crystal; symmetry; system; experiment; functional; result
Ta4AsP7; P1; -; -; MACE-MPA-0 (machine-learned potential); volume 16.3 Å³/atom
Zr6WPt; I4/mmm; at 4.5 GPa; -; r2SCAN meta-GGA; change in volume -3.544 %
HgTe; P3221; -; HgTe (F-43m): volume 33.85 Å³/atom (diffraction); r2SCAN meta-GGA; volume 32.8 Å³/atom
LaCuOS (lanthanum copper oxysulfide); #129; at 5 GPa; LaCuOS (ZrCuSiAs type, P4/nmm) at ambient pressure: band gap 3.1 eV (direct); TASK; computed smallest direct gap 2.376 eV